(10-10)-oriented hexagonal ZnSe surface, 3.5-Å-thick slab / GGA-PBE / electron affinity (EA) 3.53 eV [experimental value: ZnSe (F-43m): electron affinity = 4.1 eV]
MnZnCl4, 2D form / GGA-PBEsol / electron affinity (EA) 4.59 eV
(100)-oriented InAl2P2As surface [Imm2, orthorhombic], 8.0-Å-thick slab / GGA-PBE / electron affinity (EA) 4.20 eV
InGaSe2 [R3m], sheet, 1 layer / rVV10 (remark: doubtful) / electron affinity (EA) 4.69 eV
In5GaAs6 [Cm], (010) surface, 6.5 Å film / GGA-PBE / electron affinity (EA) 4.28 eV
HgZnCl4, sheet / GGA-PBE / electron affinity (EA) 4.96 eV
SnSi2 [Imma], (100) surface, 4.0 Å film, hydrogen-capped / vdW-DF / electron affinity (EA) 3.51 eV
(10-10)-oriented trigonal K2GeF6 surface, 14.6-Å-thick slab / HSE06@PBE / electron affinity (EA) 0.89 eV
rutile (TiO2), (100) slab, 13.9-Å-thick slab / GGA-PBEsol / electron affinity (EA) 5.42 eV [experimental value: TiO2 (rutile, P42/mnm): electron affinity = 3.9 eV (approximate)]
1T-HfS2, 2D form, 2-layer stack / MS2 / electron affinity (EA) 5.22 eV
(11-20)-oriented ordered Ba0.5Ca0.5F2 surface [R-3m, rhombohedral], 8.3-Å-thick slab / optB88-vdW / electron affinity (EA) 1.10 eV
BiSbS3 [P21/m, monoclinic], 2D form, 2-layer stack / PBEsol+D3(BJ) / electron affinity (EA) 5.28 eV
WSSe [Pm, monoclinic], 2D form, 4-layer stack / r2SCAN+D3(BJ)-ATM (remark: doubtful) / electron affinity (EA) 3.83 eV
(11-20)-oriented ordered Hg0.5Zn0.5S surface [P3m1, trigonal], 7.9-Å-thick slab / HSE06@PBE / electron affinity (EA) 4.07 eV
(100)-oriented ZrO2 surface [P42/nmc, tetragonal], 7.2-Å-thick slab / vdW-DF-cx / electron affinity (EA) 2.60 eV [experimental value: ZrO2 (phase not stated): electron affinity = 2.5 eV]
ordered Sn0.5Ge0.5Se0.25Te0.75 [Pm, monoclinic], 2D form, 2-layer stack / rev-vdW-DF2 (remark: doubtful) / electron affinity (EA) 3.83 eV
GeC, neutral C vacancy in a sheet, 32-atom cell / GGA-PBE (remark: doubtful) / electron affinity (EA) 4.15 eV
hexagonal-diamond Ge [P63/mmc], (11-20) surface, 12.2 Å film, hydrogen-capped / SCAN / electron affinity (EA) 3.50 eV
(11-20)-oriented LiCuHBr surface [R3m, rhombohedral], 3.8-Å-thick slab / GGA-PBEsol / electron affinity (EA) 2.47 eV
(110)-oriented ordered Mg0.75Zn0.25O surface [P4/mmm, tetragonal], 6.3-Å-thick slab / GGA-PBEsol / electron affinity (EA) 2.46 eV
(10-10)-oriented wurtzite ZnO surface [P63mc, hexagonal], 11.4-Å-thick slab / HSE06@PBE / electron affinity (EA) 4.85 eV [experimental value: electron affinity = 4.6 eV ((10-10) face)]
(010)-oriented Mg2Zn4S3Te3 surface [Cm, monoclinic], 18.5-Å-thick slab / r²SCAN / electron affinity (EA) 3.67 eV
alpha-quartz SiO2 [P3221], (0001) surface, 16.4 Å film / HSE06@PBE / electron affinity (EA) 4.00 eV [experimental value: SiO2 (amorphous): electron affinity = 0.9 eV (300 K, approximate)]
(110)-oriented ordered LiCl0.5Br0.5 surface [P4/mmm, tetragonal], 16.0-Å-thick slab / HSE06@PBE / electron affinity (EA) 1.27 eV